crystal & space group & observed & functional & remark & calculated electronic band gap [eV] \\
\hline
La3Ga5ZrO14 & P321 & - & r2SCAN meta-GGA & - & 4.52 \\
orthorhombic LiGaS$_2$ & - & band gap 4.15 eV (orthorhombic Pna21, single crystal, optical absorption) & r2SCAN meta-GGA & - & 3.66 \\
orthorhombic Ga$_2$VO$_4$ & Imma & - & r2SCAN+U & - & 0.00 \\
Li2SrSiO4 & P3121 & - & r2SCAN meta-GGA & - & 5.38 \\
orthorhombic CaGaO(BO$_3$) & Ccc2 & - & r2SCAN meta-GGA & - & 4.68 \\
cubic Ba$_2$SmSbO$_6$ & Fm$\bar{3}$m & - & r2SCAN meta-GGA & 4f levels left out & 4.79 \\
orthorhombic BaAu$_2$SiTe$_4$ & I222 & - & r2SCAN+rVV10 & - & 0.24 \\
orthorhombic Mg$_3$Se$_2$S & Immm & - & r2SCAN meta-GGA & - & 2.68 \\
rhombohedral Sb$_2$Se$_3$ & R$\bar{3}$c & Sb2Se3 (Pnma): band gap 1.2 eV (300 K) & r2SCAN+rVV10 & - & 0.11 \\
cubic CrSi & P2$_1$3 & band gap 0 eV (metallic, no gap) & r2SCAN meta-GGA & - & 0.00 \\
tetragonal La$_4$Cu$_4$O$_4$SeS$_3$ & P4mm & - & r2SCAN meta-GGA & - & 1.91 \\
hexagonal LuGaO$_3$ & P6$_3$/mmc & - & r2SCAN meta-GGA & - & 3.01 \\
2H-AgInO$_2$ & P6$_3$/mmc & AgInO2 (α, delafossite, R-3m): band gap 1.9 eV & r2SCAN meta-GGA & - & 0.75 \\
rhombohedral HgCd$_4$S$_5$ & R3m & - & r2SCAN+rVV10 & - & 0.92 \\
CaNiP2O7 & P-1 & - & r2SCAN+U & - & 4.37 \\
orthorhombic ZnBeSe$_2$ & Pmn2$_1$ & - & r2SCAN meta-GGA & - & 2.91 \\
monoclinic MgV$_2$O$_6$ & C2/m & - & r2SCAN meta-GGA & - & 2.97 \\
orthorhombic SrBi$_2$Ta$_2$O$_9$ & Aea2 & SrBi2Ta2O9 (Cmc21): band gap 3.94 eV (photoconductivity) & r2SCAN meta-GGA & - & 2.86 \\
rhombohedral CdAl$_4$Sb$_4$S & R3m & - & r2SCAN+rVV10 & - & 0.99 \\
kononovite (NaMg(SO$_4$)F) & - & - & r2SCAN meta-GGA & - & 6.70 \\
tetragonal SiO$_2$ & I$\bar{4}$2d & SiO2 (phase not stated): band gap 9.0 eV (300 K) & r2SCAN meta-GGA & - & 6.55 \\
orthorhombic BaMgTe$_2$O$_7$ & Ama2 & - & r2SCAN meta-GGA & - & 2.75 \\
cubic KTl$_2$MoF$_6$ & Fm$\bar{3}$m & - & r2SCAN+U & - & 2.39 \\
orthorhombic AgInSnS$_4$ & Imma & - & r2SCAN meta-GGA & - & 0.92 \\